How well do first-principles methods describe ZnH2C4O4 (C2/c)?

### Volume
| source | value | notes |
|---|---|---|
| r2SCAN meta-GGA | 10.9 Å³/atom | calculated |
| measured | 10.84 Å³/atom | 298 K, diffraction |